Computed values

Compound & Symmetry & Case & experimental value & Functional & Cell volume per atom [Å3/atom] \\
\hline
orthorhombic GaB₃P₄ & Imm2 & P = 3 GPa & - & rev-vdW-DF2 & 16.2 \\
monoclinic Sr₂SeSO₆ & Pm & - & - & SCAN & 14.6 \\
hexagonal strontium manganite & P6₃/mmc & - & - & PBEsol+U & 12.4 \\
perovskite potassium zinc fluoride & - & - & volume 13.29 Å³/atom (diffraction) & MACE-MPA-0 (machine-learned potential) & 14.2 \\
monoclinic GaHgS₂Cl & P2/m & - & - & GGA-PBE & 25.0 \\
rhombohedral AlScIn₂N₄ & R3m & (0001)-plane biaxial strain: -0.5% & - & GGA-PBEsol & 11.1 \\
cubic VCa₃O₄ & Pm3̄m & - & - & GGA-PBEsol & 12.4 \\
β-tin & I4₁/amd & - & volume 27.06 Å³/atom (298 K, diffraction) & PET-OMAD-S (machine-learned potential) & 26.8 \\